Calculations on IrNiSi₂ (space group Pmn2₁) with optB88-vdW yield a mean density of states in a window of roughly ±0.2 eV centred on E_F of 0.196 states/eV per atom.

Calculations on InAlP₂ (space group P4̄m2) (under uniaxial strain of -3% in the [001] direction) with GW (G0W0 from PBE) yield a calculated E_g of 2.20 eV. When In0.5Al0.5P (zincblende random alloy, F-43m) is measured, the smallest direct gap is 2.6 eV (film, low-temperature optical absorption).

With DFT (PBE), we obtain for GeZrO₃ (space group Pm3̄m) a formation energy from the elements of -2.05 eV/atom.

Calculations on MnFeNi6 (space group Fm-3m) (-2.25% biaxial strain in the (001) plane) with DFT (PBE) yield a magnetic moment of 1.22 μ_B/atom.

With DFT (PBE), we obtain for Ca2NiWO6 (space group Fm-3m) a magnetic moment of 0.20 μ_B/atom.

With DFT (PBEsol), we obtain for TaNSe (space group P2₁/c) a volume per atom of 14.3 Å^3/atom.

Calculations on Cd₂PI (space group R3m) (ε_biax = +1.5% in the (0001) plane, all other strains zero) with DFT (PBEsol) yield a strain energy per atom of 4.036 meV per atom and an avg. in-plane stress (+ = tension) of 1.466 GPa.

Calculations on PdTe₂ (palladium ditelluride) (space group P3̄m1) (ε_biax = +3.6% in the (0001) plane, all other strains zero) with CHGNet 0.3.0 (machine-learned potential) (remark: without LO-TO splitting) yield a highest optical phonon frequency at Γ of 138 cm⁻¹.